Simulation summary

At the r2SCAN+rVV10 level, rhombohedral TlSbF6 (R-3) shows a density of 5.95 g/cm³, an energy above competing phases of -167 meV/atom and a cohesive energy of 3.81 eV/atom. According to r2SCAN+U fit to orders, orthorhombic Mn4AsCl5 (Cmmm) has a Curie-Weiss temperature by the fit to orders of -175 K. According to r2SCAN+rVV10, SrCu2Cl6 (P-1) has a largest atomic moment of 0.57 μB, a magnetisation of 0.00 T and a lead of parallel spins over the best other order of -2 meV per magnetic atom. At the HSE06 level, orthorhombic Cs2ThF6 (Imm2) shows a theoretical band gap of 7.52 eV. According to r2SCAN, RhAs2 (P21/c) has a net magnetic moment of 0.00 μB per atom. According to isotropic Eliashberg theory in PBEsol, hexagonal Ir2Pt7B (P-6m2) has a superconducting temperature by isotropic Eliashberg theory of 0.8 K. According to PBE, rhombohedral Gd2Pt17 (R-3m) has a volume of 17.5 Å³ per atom. At the r2SCAN level, alpha-LiBO2 shows a volume of 9.3 Å³ per atom. Measurements on it find a volume of 9.26 Å³/atom (diffraction). According to r2SCAN, cubic ScRu3C (Pm-3m) has a net magnetic moment of 0.00 μB per atom. According to r2SCAN, RbCaO3(O2)2 (Pm) has a volume of 15.7 Å³ per atom. At the r2SCAN+rVV10 level, rhombohedral BeCN2 (R3m) shows a net magnetic moment of 0.00 μB per atom. At the r2SCAN level, orthorhombic ZnSnNCl (Pna21) shows a theoretical band gap of 1.71 eV. According to r2SCAN+rVV10, HgSi2O4Cl2 (P-1) has a formation energy of -2.27 eV per atom. According to PBE, CaZnOS (P63mc) has a density of 3.60 g/cm³, an energy above competing phases of 8 meV/atom and a cohesive energy of 4.18 eV/atom. Measurements on it find a density of 3.66 g/cm³ (hexagonal, calculated from lattice parameters). At the r2SCAN+rVV10 level, monoclinic CuFeO(AsO4) (C2/c) shows a largest atomic moment of 3.90 μB, a magnetisation of 0.00 T and a lead of parallel spins over the best other order of -65 meV per magnetic atom. According to r2SCAN+rVV10, trigonal LuTeCl (P3m1) has a theoretical band gap of 1.85 eV. According to r2SCAN, on the structure from r2SCAN+rVV10, Rb2Ag2SiS4 (Fddd) has an electronic permittivity in r2SCAN of 4.34. According to r2SCAN+rVV10, hexagonal Na3Ra2BaP3 (P63/mcm) has a formation energy of -0.87 eV per atom. At the HSE06 level, orthorhombic K2PtAs2 (Cmcm) shows a theoretical least direct gap of 0.95 eV. According to r2SCAN+rVV10, cubic Rb2HfF6 (Fm-3m) has a volume of 18.0 Å³ per atom. Experiment gives Rb2HfF6 (P-3m1) a volume of 17.43 Å³/atom (diffraction). According to HSE06, BaSrHg2O4 (C2/m) has a theoretical band gap of 3.97 eV. At the HSE06 level, cubic CsFeO2 (Fd-3m) shows a volume of 19.4 Å³ per atom. According to r2SCAN+rVV10, zircon-type TiSiO4 (nonmagnetic calculation) has a formation energy of -3.12 eV per atom. According to PBEsol+DMFT at 600 K with a fixed double counting, tetragonal WMn2B2 (P42/mnm) (double counting: fixed, kelvin: 600) has a magnetic ions' share of the states at the poorer edge of the gap by DMFT, taken as 0 if there is no gap or a wide band sets it of 0.0 %. According to r2SCAN, monoclinic CaNiC2 (Cc) has a volume of 12.5 Å³ per atom. According to r2SCAN+rVV10, hexagonal B2O3 (P63/m) has a bulk modulus of 37 GPa. In the lab, B2O3 (amorphous) shows a bulk modulus of 12.1 GPa (293 K). According to r2SCAN+U, monoclinic Li2CrO3 (C2/c) has a density of 3.87 g/cm³ and an energy above competing phases of 49 meV/atom. According to r2SCAN, trigonal FeBe3 (P3m1) has a largest atomic moment of 2.39 μB, a magnetisation of 0.00 T, a size of the spin polarisation at Fermi level of 0.0 % and a lead of parallel spins over the best other order of -12 meV per magnetic atom. At the r2SCAN+U level, tetragonal BeCrO4 (I-4) shows a bulk modulus of 12 GPa, a shear modulus of 16 GPa and a Young's modulus of 34 GPa. According to r2SCAN+rVV10, rhombohedral InCrSe3 (R3m) has a theoretical band gap of 0.85 eV. According to r2SCAN, orthorhombic Cr2TeSeBr (Pnma) (remark: the magnetic order is undecided) has a net magnetic moment of 1.40 μB per atom. At the PBE level, NpRh2Al2 (I4/mmm) shows a density of 9.09 g/cm³, a cohesive energy of 5.22 eV/atom and a states at Fermi level of 0.85 per eV per atom.